| compound | space group | case | theory | remark | result | observed |
|---|---|---|---|---|---|---|
| MgCdGe2P4 | I-4 | - | GGA-PBEsol | - | a-axis lattice constant 5.734 Å; lattice constant c 10.71 Å; theoretical density 3.829 g/cm³; average distance from each atom to its closest neighbor 2.382 Å; minimum first-shell coordination distance d_min of Mg 2.521 Å; maximum first-shell bond length around magnesium 2.521 Å | - |
| B2 YZn | - | at 4 GPa | GGA-PBE | - | a-axis lattice constant 3.508 Å; theoretical density 5.933 g/cm³; average distance from each atom to its closest neighbor 3.038 Å; minimum first-shell coordination distance d_min of Zn 3.038 Å; maximum first-shell bond length around zinc 3.038 Å; volume change -5.731 % | YZn (Pm-3m) at ambient pressure: a = 3.577 Å |
| NbWS4 | P-6m2, #187 | - | PBE+D3(BJ) | - | a-axis lattice constant 3.224 Å; lattice constant c 11.99 Å; theoretical density 6.230 g/cm³; average distance from each atom to its closest neighbor 2.435 Å; minimum first-shell coordination distance d_min of Nb 2.449 Å; maximum first-shell bond length around niobium 2.449 Å | - |
| La2Zr2O7 | Fd-3m, #227 | uniaxially strained by -0.5% along [111] | GGA-PBEsol | - | a-axis lattice constant 10.73 Å; theoretical density 6.153 g/cm³; average distance from each atom to its closest neighbor 2.156 Å; minimum first-shell coordination distance d_min of La 2.318 Å; maximum first-shell bond length around lanthanum 2.615 Å; mean lateral strain ε_lat 0.134 % | unstrained La2Zr2O7 (Fd-3m): a = 10.808 Å (diffraction); unstrained La2Zr2O7 (pyrochlore, Fd-3m): density = 6.07 g/cm³ (single crystal, X-ray density, X-ray diffraction) |
| GaAlNAs | R3m, #160 | - | GGA-PBE | - | a-axis lattice constant 3.624 Å; lattice constant c 18.09 Å; theoretical density 4.496 g/cm³; average distance from each atom to its closest neighbor 2.077 Å | - |
| ordered Sn0.5Ge0.5Se | - | two-dimensional structure, uniaxially strained by -1% along a shortest lattice vector | GGA-PBE | - | a-axis lattice constant 4.067 Å; length of lattice vector b 4.472 Å; average distance from each atom to its closest neighbor 2.624 Å; separation of the outermost nuclei along the surface normal 2.692 Å; minimum first-shell coordination distance d_min of Ge 2.551 Å; maximum first-shell bond length around germanium 2.675 Å | - |
| ZnGeN2 | R3m, #160 | at 10 GPa | GGA-PBEsol | - | a-axis lattice constant 3.126 Å; lattice constant c 15.48 Å; theoretical density 6.313 g/cm³; average distance from each atom to its closest neighbor 1.846 Å; maximum first-shell bond length around nitrogen 2.023 Å; volume change -5.244 % | - |
| HfZr5N6 | C2/m, #12 | - | GGA-PBE | - | a-axis lattice constant 14.14 Å; length of lattice vector b 3.243 Å; lattice constant c 6.483 Å; theoretical density 8.245 g/cm³; average distance from each atom to its closest neighbor 2.273 Å; cell angle beta (conventional cell) 103.2 ° | - |
| CuAlAs2P2 | C2, #5 | -1% (001) biaxial strain | GGA-PBEsol | - | a-axis lattice constant 10.10 Å; length of lattice vector b 4.123 Å; lattice constant c 6.961 Å; theoretical density 4.571 g/cm³; average distance from each atom to its closest neighbor 2.322 Å; minimum first-shell coordination distance d_min of As 2.328 Å | - |
| AgCu2Sn | R3m, #160 | - | GGA-PBEsol | - | a-axis lattice constant 4.431 Å; lattice constant c 21.81 Å; theoretical density 9.501 g/cm³; average distance from each atom to its closest neighbor 2.615 Å | - |
| PbO | - | two-dimensional structure | GGA-PBE | doubtful | a-axis lattice constant 4.029 Å | - |
| SnBi4Te7 | P-3m1 | +1.2% biaxial strain in the (0001) plane | rev-vdW-DF2 | - | a-axis lattice constant 4.492 Å; lattice constant c 23.81 Å; theoretical density 7.376 g/cm³; average distance from each atom to its closest neighbor 3.137 Å; minimum first-shell coordination distance d_min of Sn 3.184 Å; maximum first-shell bond length around tin 3.184 Å | unstrained SnBi4Te7 (P-3m1): a = 4.392, c = 23.99 Å |
| CdZnGeO4 | Imma, #74 | +0.5% (010) biaxial strain | GGA-PBEsol | - | a-axis lattice constant 6.013 Å; length of lattice vector b 6.048 Å; lattice constant c 8.943 Å; theoretical density 6.421 g/cm³; average distance from each atom to its closest neighbor 1.969 Å; minimum first-shell coordination distance d_min of O 1.881 Å | - |
| Ta4NbVN6 | P-6, #174 | at 7.5 GPa | r²SCAN | - | a-axis lattice constant 5.132 Å; lattice constant c 5.707 Å; theoretical density 12.14 g/cm³; average distance from each atom to its closest neighbor 2.056 Å; minimum first-shell coordination distance d_min of V 2.105 Å; maximum first-shell bond length around vanadium 2.105 Å | - |
| Cs3LuBr6 | Fm-3m, #225 | at 1.5 GPa | r²SCAN | - | a-axis lattice constant 11.87 Å; theoretical density 4.179 g/cm³; average distance from each atom to its closest neighbor 3.052 Å; minimum first-shell coordination distance d_min of Lu 2.694 Å; maximum first-shell bond length around lutetium 2.694 Å; volume change -8.209 % | - |
| hcp Y | P63/mmc | at 2 GPa | GGA-PBE | - | a-axis lattice constant 3.597 Å; lattice constant c 5.601 Å; theoretical density 4.705 g/cm³; average distance from each atom to its closest neighbor 3.487 Å; minimum first-shell coordination distance d_min of Y 3.487 Å; maximum first-shell bond length around yttrium 3.597 Å | Y (hcp, P63/mmc) at ambient pressure: density = 4.48 g/cm³ (293 K); Y (hexagonal, P63/mmc) at ambient pressure: a = 3.65, c = 5.73 Å |
| GeSe | - | two-dimensional structure | GGA-PBE | - | a-axis lattice constant 3.976 Å; average distance from each atom to its closest neighbor 2.542 Å; separation of the outermost nuclei along the surface normal 2.609 Å; minimum first-shell coordination distance d_min of Se 2.542 Å; maximum first-shell bond length around selenium 2.664 Å | - |
| Pb2HfSnO6 | P4mm, #99 | -0.5% (001) biaxial strain | GGA-PBEsol | - | a-axis lattice constant 4.084 Å; lattice constant c 8.271 Å; theoretical density 9.720 g/cm³; average distance from each atom to its closest neighbor 2.134 Å; minimum first-shell coordination distance d_min of Sn 1.998 Å; maximum first-shell bond length around tin 2.120 Å | - |
| CsAgF3 perovskite | - | uniaxially strained by +2.25% along [110] | GGA-PBE | - | a-axis lattice constant 6.527 Å; lattice constant c 8.922 Å; theoretical density 5.213 g/cm³; average distance from each atom to its closest neighbor 2.313 Å; minimum first-shell coordination distance d_min of Ag 2.099 Å; maximum first-shell bond length around silver 2.360 Å | unstrained CsAgF3 (I4/mcm): a = 6.489, c = 8.52 Å (powder, X-ray diffraction) |
| SiP2O7 | P6_3/m, #176 | +1.5% (0001) biaxial strain | GGA-PBEsol | - | a-axis lattice constant 4.810 Å; lattice constant c 12.00 Å; theoretical density 2.789 g/cm³; average distance from each atom to its closest neighbor 1.551 Å; minimum first-shell coordination distance d_min of O 1.521 Å; maximum first-shell bond length around oxygen 1.569 Å | unstrained SiP2O7 (AIII, monoclinic, P21/c): density = 3.046 g/cm³ (single crystal, X-ray density, X-ray diffraction) |
| bcc Fe | Im-3m, #229 | at 6 GPa | GGA-PBE | - | a-axis lattice constant 2.810 Å; theoretical density 8.362 g/cm³; average distance from each atom to its closest neighbor 2.433 Å; minimum first-shell coordination distance d_min of Fe 2.433 Å; maximum first-shell bond length around iron 2.433 Å; volume change -2.720 % | Fe (Im-3m) at ambient pressure: density = 7.86 g/cm³ (pure); Fe (bcc, Im-3m) at ambient pressure: a = 2.866 Å |
| 2H-CuInO2 | P63/mmc | - | GGA-PBEsol | - | a-axis lattice constant 3.300 Å; lattice constant c 11.58 Å; theoretical density 6.399 g/cm³; average distance from each atom to its closest neighbor 1.922 Å | - |
| NbMoCN | P3m1, #156 | -2.4% (0001) biaxial strain | GGA-PBE | - | a-axis lattice constant 2.863 Å; lattice constant c 5.851 Å; theoretical density 8.590 g/cm³; average distance from each atom to its closest neighbor 2.187 Å; minimum first-shell coordination distance d_min of Mo 2.161 Å; maximum first-shell bond length around molybdenum 2.207 Å | - |
| CaY2CrO6 | R-3 | at 12 GPa | GGA-PBEsol | - | a-axis lattice constant 5.569 Å; lattice constant c 12.76 Å; theoretical density 5.320 g/cm³; average distance from each atom to its closest neighbor 1.968 Å; minimum first-shell coordination distance d_min of Ca 2.191 Å; maximum first-shell bond length around calcium 2.191 Å | - |